{"compound": "Hf4TiCN4", "space_group": "R3m", "method": "PBE", "V/N [Å³/atom]": 11.5}
{"compound": "monoclinic GeHfN8Si4", "space_group": "Pm", "method": "PET-OMAD-S (machine-learned potential)", "V/N [Å³/atom]": 11.7}
{"compound": "trigonal Al2AsGaP2", "space_group": "P3m1", "method": "GFN1-xTB (tight binding)", "V/N [Å³/atom]": 21.9}
{"compound": "cubic Ti-Mo-Al compound TiMo6Al", "space_group": "Pm-3", "system": "[111] axis strained uniaxially by +1.5%", "method": "PBE", "V/N [Å³/atom]": 15.7}
{"compound": "K2SbNbO6", "space_group": "P4/mmm", "system": "at 20 GPa", "method": "PET-MAD-S 1.6+D3(BJ) (machine-learned potential)", "V/N [Å³/atom]": 11.5}
{"compound": "LaAuAl3", "space_group": "I4mm", "system": "at 1.5 GPa", "method": "r2SCAN+rVV10", "V/N [Å³/atom]": 20.3}
{"compound": "spinel Mn2O4Zn", "system": "[001] axis strained uniaxially by -2.4%", "method": "PET-OMat-S (machine-learned potential)", "remark": "not the ground state", "V/N [Å³/atom]": 11.2, "experimental value": "unstrained Mn2O4Zn (I41/amd): volume = 10.80 Å³/atom (diffraction)"}
{"compound": "RbKMnF4", "space_group": "I4mm", "system": "-1.5% biaxial strain in the (100) plane", "method": "SevenNet-0+D3(BJ) (machine-learned potential)", "V/N [Å³/atom]": 17.2}
{"compound": "orthorhombic AsIn3PSb", "space_group": "Imm2", "system": "(100) biaxial strain, ε = +0.75%", "method": "AM05", "V/N [Å³/atom]": 30.2}
{"compound": "trigonal Ge7Sn", "space_group": "P3m1", "method": "PBEsol", "V/N [Å³/atom]": 24.3}
{"compound": "hexagonal indium telluride InTe", "space_group": "P6_3/mmc", "method": "r2SCAN+D3(BJ)", "V/N [Å³/atom]": 36.1, "experimental value": "InTe (Fm-3m): volume = 29.22 Å³/atom (diffraction)"}
{"compound": "tetragonal perovskite O3PbV", "method": "PBEsol", "V/N [Å³/atom]": 13.3, "experimental value": "volume = 13.53 Å³/atom (300 K, diffraction)"}